Computed values

At the PET-OMAD-S (machine-learned potential) level, PtTe (P42/mmc) shows a volume per atom of 26.3 Å^3/atom. In the lab, PtTe (P63/mmc) shows a volume of 19.93 Å³/atom (diffraction).